DFT (r2SCAN) gives HfO₈Ti₂Zr (Pm) a lattice constant a of 6.198 Å, a b of 3.862 Å and a unit-cell edge length c of 9.342 Å. DFT (PBEsol) predicts that CdNa₂SnTe₄ (I4̄2m) has a lattice constant a of 8.199 Å, a unit-cell edge length c of 7.084 Å, a crystal density of 5.493 g/cm³, a mean NN distance of 2.953 Å and a smallest interatomic separation of 2.778 Å. DFT (PBE) gives niobium substituting for molybdenum (Nb_{Mo}) (site 3 of 3) in Al₂C₄Mo₃Ti₃ (P3m1) (1 in 12) a lattice constant a of 3.028 Å, a unit-cell edge length c of 18.68 Å, an average nearest-neighbor distance at the 3-coordinate dopant site of 2.156 Å and a volume change per atom of 0.434 %. rev-vdW-DF2 gives PbBr₂ (plumbous bromide) (Pnma) a lattice constant a of 7.521 Å, a b of 4.449 Å, a unit-cell edge length c of 12.99 Å, a crystal density of 5.607 g/cm³, a mean NN distance of 3.046 Å and an average spacing between adjacent layers of 6.497 Å. When PbBr2 (orthorhombic, Pnma) is measured, the density is 6.69 g/cm³ (298 K). DFT (r2SCAN) predicts that PbSnSSe (Pmm2) has a lattice constant a of 4.205 Å, a b of 6.000 Å and a unit-cell edge length c of 4.408 Å. DFT (r2SCAN) predicts that Cu substituting for Zn (site 2 of 3) in Hg3Zn3STe5 (P3m1) (11.1% Cu) has a lattice constant a of 4.367 Å, a unit-cell edge length c of 21.84 Å, an average nearest-neighbor distance at the 4-coordinate dopant site of 2.591 Å and a volume change per atom of -1.164 %. DFT (PBEsol) predicts that In3NPAs (P3m1) has a lattice constant a of 3.977 Å and a unit-cell edge length c of 9.944 Å. DFT (PBE) gives a sheet of GeSe2 a lattice constant a of 3.709 Å and a distance between the outermost atomic planes of 3.071 Å. DFT (PBEsol) gives ordered Cd₀.₅Hg₀.₅Te (R3m) a lattice constant a of 4.604 Å, a unit-cell edge length c of 22.50 Å, a crystal density of 6.853 g/cm³, a mean NN distance of 2.815 Å and a smallest interatomic separation of 2.814 Å. rev-vdW-DF2 gives chlorine substituting for oxygen (Cl_{O}) (site 2 of 5) in O₅Pb₂SnZn (P3m1) (1 in 20) a lattice constant a of 3.401 Å, a unit-cell edge length c of 15.29 Å, an average nearest-neighbor distance at the 3-coordinate dopant site of 2.809 Å and a volume change per atom of 6.214 %. DFT (r2SCAN) predicts that CCsNS (Pnma) has a lattice constant a of 8.053 Å, a b of 6.308 Å and a unit-cell edge length c of 8.411 Å. Experiment gives CCsNS (Pnma) a = 7.978, b = 6.332, c = 8.332 Å (diffraction, on the paper's own axes). DFT (PBE) predicts that AlCMoNb (P6̄m2) has a lattice constant a of 3.076 Å and a unit-cell edge length c of 13.65 Å. DFT (PBEsol) predicts that vanadium substituting for molybdenum in ordered W₀.₈Mo₀.₂ (R3̄m) (1 in 7) has a lattice constant a of 4.449 Å, a unit-cell edge length c of 13.61 Å, an average nearest-neighbor distance at the 8-coordinate dopant site of 2.707 Å and a volume change per atom of -0.416 %. DFT (PBE) gives PtCuAl4 (I422) a lattice constant a of 6.135 Å, a unit-cell edge length c of 5.020 Å, a crystal density of 6.442 g/cm³, a mean NN distance of 2.594 Å and a smallest interatomic separation of 2.510 Å. DFT (r2SCAN) predicts that Au₄In₂Rb (I4/mcm) has a lattice constant a of 8.936 Å and a unit-cell edge length c of 8.319 Å. In experiments on Au4In2Rb (I4/mcm), a = 8.835, c = 8.274 Å (293 K, diffraction). DFT (r2SCAN) predicts that Ag substituting for Pt (site 3 of 3) in Pt8In2As (P4/mmm) (6.25% Ag) has a lattice constant a of 4.030 Å, a unit-cell edge length c of 11.15 Å, an average nearest-neighbor distance at the 12-coordinate dopant site of 2.860 Å and a volume change per atom of 0.481 %. PBE+D3(BJ) gives S₄SnTi (C2/m) a lattice constant a of 22.95 Å, a b of 3.523 Å, a unit-cell edge length c of 6.248 Å, a crystal density of 4.005 g/cm³, a mean NN distance of 2.467 Å and a cell angle beta (conventional cell) of 104.7 degrees. DFT (r2SCAN) gives indium substituting for cadmium (In_{Cd}) (site 2 of 2) in Cd₂Mg₂SeTe₃ (Cm) (12.5% In) a lattice constant a of 16.70 Å, a b of 4.520 Å, a unit-cell edge length c of 7.866 Å, an average nearest-neighbor distance at the 4-coordinate dopant site of 2.915 Å and a volume change per atom of 0.974 %. DFT (PBE) predicts that rock salt lead monoselenide (Fm3̄m) has a lattice constant a of 6.219 Å, a crystal density of 7.904 g/cm³, a mean NN distance of 3.109 Å and a mean interatomic distance between lead and its 6 nearest neighbouring atoms of 3.109 Å. In the lab, PbSe (Fm-3m) shows a = 6.12 Å (rock-salt, 300 K) and a density of 8.1 g/cm³ (clausthalite, cubic, single crystal). DFT (PBEsol) gives oxygen substituting for nitrogen (O_{N}) (next to 5 Hf and 1 Zr) in ordered Hf₀.₅Zr₀.₅N (P4/nmm) (1 in 16) a lattice constant a of 3.201 Å, a unit-cell edge length c of 9.053 Å, an average nearest-neighbor distance at the 6-coordinate dopant site of 2.343 Å and a volume change per atom of 0.163 %. DFT (PBEsol) predicts that W3Re (Pm-3n) has a lattice constant a of 4.993 Å. Experimentally, W3Re (A15, Pm-3n) has a = 5.018 Å (film). DFT (PBEsol) gives Cu3Au-type Pt₃Zn a lattice constant a of 3.875 Å, a crystal density of 18.57 g/cm³, a mean NN distance of 2.740 Å and a smallest interatomic separation of 2.740 Å. Experiment gives it a = 3.893 Å (L1_2, below about 800 C). r2SCAN+D3(BJ) predicts that Bi₂S₃ (bismuth sulphide) (R3̄m) has a lattice constant a of 4.014 Å, a unit-cell edge length c of 28.04 Å, a crystal density of 6.545 g/cm³, a mean NN distance of 2.773 Å and an average spacing between adjacent layers of 9.347 Å. When Bi2S3 (orthorhombic, Pnma) is measured, the density is 6.78 g/cm³ (298 K). DFT (LDA) gives carbon substituting for nitrogen (C_{N}) (site 2 of 6) in Ga₅InN₆ (P3m1) (5.56% C) a lattice constant a of 3.209 Å, a unit-cell edge length c of 15.86 Å, an average nearest-neighbor distance at the 4-coordinate dopant site of 1.949 Å and a volume change per atom of 0.503 %.